First-principles data

formula & space group & theory & remark & result & experiment \\
\hline
B2ClLaO4 & P-1 & DFT (r2SCAN) & without LO-TO splitting & highest Γ-point phonon frequency 1462 1/cm & - \\
CsHO4W & P21/c & DFT (r2SCAN) & - & formation energy with respect to competing phases 31 meV per atom & - \\
Br3ClK4 & Pm-3m & hybrid DFT (HSE06) & - & calculated min. direct gap 5.86 eV & - \\
AuNbPd & Imm2 & DFT (PBEsol) & - & electrical resistivity at 300 K 18.6 micro-ohm cm & - \\
I2PbSn & R-3m & r²SCAN+rVV10 & - & atomic volume 48.0 Å3/atom & - \\
ScNb4C5 & I4/mmm & DFT (r2SCAN) & - & net magnetic moment μ 0.00 μB/atom & - \\
SnAs & I4mm & linear response in r²SCAN & - & EPC constant λ 0.39 & SnAs (NaCl-type (rock salt), Fm-3m): electron–phonon coupling constant 0.7 (by McMillan's formula, heat capacity with McMillan formula) \\
CdLuNaTe3 & Cmcm & r²SCAN+rVV10 & - & crystallographic density Dx 6.25 g/cm³; formation energy with respect to competing phases 84 meV per atom; cohesive energy Ec 3.51 eV/atom & - \\